Calculated properties

hexagonal Sc2H3P3O9 (P63/m, No. 176), biaxially strained by +0.75% in the (0001) plane
functional: r²SCAN
calculated direct band gap: 5.366 eV

hexagonal Pt6GeSi2 (P-62m, No. 189)
functional: SCAN
density of electronic states g(E) within roughly 0.2 eV on either side of the Fermi level: 0.199 states/eV per atom

Sc3In2N5 (C2/m), +1% uniaxial strain along [001]
functional: GGA-PBEsol
maximum first-shell bond length around scandium: 2.300 Å
⟨ε_⊥⟩: -0.198 %

GaAl3Sb4 (Amm2)
functional: r²SCAN
aggregate shear-wave velocity V_S: 2.708 km s⁻¹
elastic-constant Debye temperature T_D: 290.0 K

monoclinic Al8P3As5 (Cm, No. 8), Cm chemical order, 54% hetero-pairs
functional: PET-MAD-S 1.6 (machine-learned potential)
energy relative to the Cm ordering with 46% unlike pairs: -1.500 meV atom⁻¹

tetragonal Ca3Hf3Al2C2 (P-4m2, No. 115)
functional: MACE-MPA-0 (machine-learned potential)
volume per atom: 20.3 Å³/atom

InAlN2 (I-42d)
functional: PET-OMat-S (machine-learned potential)
volume per atom: 13.1 Å³/atom

AsSbSTe2, ultrathin sheet, isotropic in-plane strain of +1%
functional: PBE0@PBE
electron affinity (EA): 3.96 eV

cubic Rb2OsBr6 (Fm-3m, No. 225)
functional: DFT-LDA
magnetization M: 0.22 μB/atom

orthorhombic SiGe (Amm2, No. 38)
functional: HSE
calculated band gap: 1.02 eV
measured: Si0.5Ge0.5 (alloy, amorphous): optical gap 1.45 eV (film, hydrogenated a-Si,Ge:H, about 50 at.% Ge, glow discharge, Tauc plot)

Sr4SbNbS8 (C2/m)
functional: GGA-PBE
⟨d⟩ from the Sr site to its 9 NNs: 3.368 Å

trigonal AlGa3N4 (P3m1, No. 156)
functional: GFN1-xTB (tight binding)
remark: without LO-TO splitting
highest Γ-point phonon frequency: 522 1/cm

cubic perovskite cesium cadmium fluoride, biaxially strained by +2% in the (001) plane
functional: r²SCAN
remark: without LO-TO splitting
highest Γ-point phonon frequency: 415 1/cm

orthorhombic bismuth selenochloride (Pnma, No. 62), constrained to the BiSCl lattice
functional: r²SCAN
calculated direct band gap: 1.699 eV

hexagonal MoPtS4 (P-6m2, No. 187), -1.6% uniaxial deformation along [11-20]
functional: PBE+D3(BJ)
volume per atom: 17.8 Å³/atom

monoclinic LiV3O2F6 (P21/c, No. 14)
functional: PBE+U
ΔE_f: -3.06 eV per atom

trigonal Li2F (P-3m1, No. 164)
functional: SCAN
remark: doubtful
density of electronic states g(E) within roughly 0.2 eV on either side of the Fermi level: 0.122 states/eV per atom

Cu3Sn (P63/mmc), -1.5% uniaxial strain along [1-100]
functional: r²SCAN
lowest q = 0 optical phonon frequency ν_opt (minus sign if imaginary): 86.54 1/cm

rutile-type silica
functional: GGA-PBE
volume per atom: 8.0 Å³/atom
measured: volume 7.75 Å³/atom (diffraction)

rhombohedral Ga2InAl2N5 (R3m, No. 160)
functional: MACE-MPA-0+D3(BJ) (machine-learned potential)
volume per atom: 9.6 Å³/atom

NbWO5 (I4mm), at 2 GPa
functional: r²SCAN
volume per atom: 18.1 Å³/atom

CoCu (P-6m2)
functional: r²SCAN
density of electronic states g(E) within roughly 0.2 eV on either side of the Fermi level: 0.580 states/eV per atom
⟨v_F⟩: 4.924 10⁵ m/s
spin polarisation of the electronic states near the Fermi level: -53.88 %
maximum local spin moment: 1.935 μB

Ti2CoCu (P4/mmm)
functional: SevenNet-0 (machine-learned potential)
single-crystal elastic constant C11: 124.1 GPa
single-crystal elastic constant C12: 132.6 GPa
single-crystal elastic constant C13: 115.4 GPa
single-crystal elastic constant C33: 136.6 GPa
single-crystal elastic constant C44: 39.51 GPa

rhombohedral PbCdS2 (R3m, No. 160)
functional: PET-OMat-S (machine-learned potential)
volume per atom: 30.6 Å³/atom

cubic gallium(II) sulfide (Fm-3m, No. 225)
functional: PET-MAD-S 1.6 (machine-learned potential)
remark: doubtful: it includes the strain energy of another functional's geometry
energy difference ΔE with respect to the R-3m phase: 333.1 meV atom⁻¹

Sc2GeTiO7 (Cm)
functional: GGA-PBE
lowest q = 0 optical phonon frequency ν_opt (minus sign if imaginary): 121.2 1/cm

trigonal WMoSe4 (P-3m1, No. 164), biaxially strained by +1.5% in the (0001) plane
functional: PBE+D3(BJ)
total energy per atom referenced to zero strain: 5.771 meV atom⁻¹
half-trace of the in-plane stress tensor (compression negative): 3.234 GPa

wurtzite magnesium telluride (P63mc, No. 186)
functional: GGA-PBEsol
volume per atom: 33.4 Å³/atom
measured: volume 33.00 Å³/atom (diffraction)

trigonal lanthanum scandate (P3m1, No. 156)
functional: B3LYP
calculated band gap: 5.48 eV
measured: LaScO3 (Pnma): band gap 6.0 eV (onset of optical conductivity)

Sn3P4 (P63/m)
functional: PET-MAD-S 1.6 (machine-learned potential)
lowest q = 0 optical phonon frequency ν_opt (minus sign if imaginary): -91.10 1/cm

trigonal AlBSb2 (P-3m1, No. 164)
functional: DFT-LDA
density of electronic states g(E) within roughly 0.2 eV on either side of the Fermi level: 0.395 states/eV per atom

monoclinic Li3Cu5O4 (C2, No. 5), constrained to the In3Cu5O4 lattice
functional: GGA-PBEsol
remark: doubtful: a control may not isolate what it is meant to, or may not be quite as described
harmonic average of the effective mass of holes over crystal directions: 2.369 m_e